Calculated properties

With DFT-PBE, we obtain for ordered Ga0.5Al0.5N in P3m1, trigonal (+1.5% shear deformation between [0001] and [1-100]) a strain energy per atom of 0.771 meV per atom and a shear stress τ of 1.464 GPa.
Calculations on SnSi2O6 in C222 (+1% uniaxial strain along [010]) with DFT-PBEsol yield a theoretical E_gap of 3.29 eV.
With DFT-PBEsol, we obtain for SnGe5Se6 in Pm, monoclinic a mean bond length between the Se site and its 6 nearest neighbours of 2.846 angstrom.
Calculations on VZrS4 in P-3m1, trigonal (biaxial ε∥ = +0.5%, (0001) plane) with PBE+D3(BJ) yield a net magnetic moment μ of 0.17 μ_B/atom.
With rev-vdW-DF2, we obtain for ordered In0.5Ga0.5Se in R3m, rhombohedral (+1.5% [1-100] uniaxial strain) a minimum optical phonon frequency ω_min at the Γ point (imaginary modes negative) of 44.36 cm⁻¹.
Calculations on Ag in R-3m, rhombohedral (external pressure of 4 GPa) with SCC-DFTB (tight binding) yield an average volume per atom of 18.6 A^3/atom. When Ag (Fm-3m) at ambient pressure is measured, the volume is 17.05 Å³/atom (293 K, diffraction).
With DFT-PBEsol, we obtain for cubic ZrSrO3 (remark: doubtful; without LO-TO splitting) a maximum zone-center phonon frequency (no LO-TO splitting) of 567 cm⁻¹.
Calculations on AlLiS2 in P3m1, trigonal with PET-MAD-S 1.6 (machine-learned potential) yield a B0 of 43 GPa.
Calculations on a sheet of Bi2Se2Te with DFT (LDA) (remark: doubtful) yield an IP of 6.08 eV.
With DFT-PBEsol, we obtain for beta-Sn in I41/amd, tetragonal a minimum optical phonon frequency ω_min at the Γ point (imaginary modes negative) of 43.79 cm⁻¹.
Calculations on IrMn3N in Pm-3m, cubic (biaxial ε∥ = +0.5%, (001) plane) with DFT-PBE (remark: doubtful) yield a D(E) averaged from about 0.2 eV below to about 0.2 eV above EF of 1.336 states/eV per atom, a strain energy per atom of 1.326 meV per atom and a direction-averaged in-plane stress σip (positive for tension) of 3.204 GPa.
Calculations on wurtzite InSb in P63mc, hexagonal with DFT-r2SCAN yield an average volume per atom of 35.2 A^3/atom. Measurements on InSb (F-43m) find a volume of 33.85 Å³/atom (diffraction).